| Crystal | Space group | Case | Functional | Result | expt. |
|---|---|---|---|---|---|
| WSr3S6 | C2/m | - | GW (G0W0@HSE06) | lowest photon energy hν with α ≥ 10 μm⁻¹ 1.604 eV; reflectivity R(λ = 589 nm) 43.77 %; refractive index n (λ = 589 nm) 3.402; extinction coefficient at 589 nm 2.196; refractive index n (λ = 193 nm) 2.307; extinction coefficient at 193 nm 1.309 | - |
| C9H7N5 | P-1 | pressure: 4.5 GPa | HSE06+D3 | mean atomic volume 8.4 Å³ per atom | C9H7N5 (P-1) at ambient pressure: volume 10.68 Å³/atom (293 K, diffraction) |
| Mn2CaO5 | Pmmn | +2% [001] uniaxial strain | r2SCAN | magnetic moment per atom 0.00 μ_B/atom | - |
| carbon monoxide | Pnma | pressure: 0.5 GPa | r2SCAN+D3(BJ) | electron band mass 1.24 m_0 | - |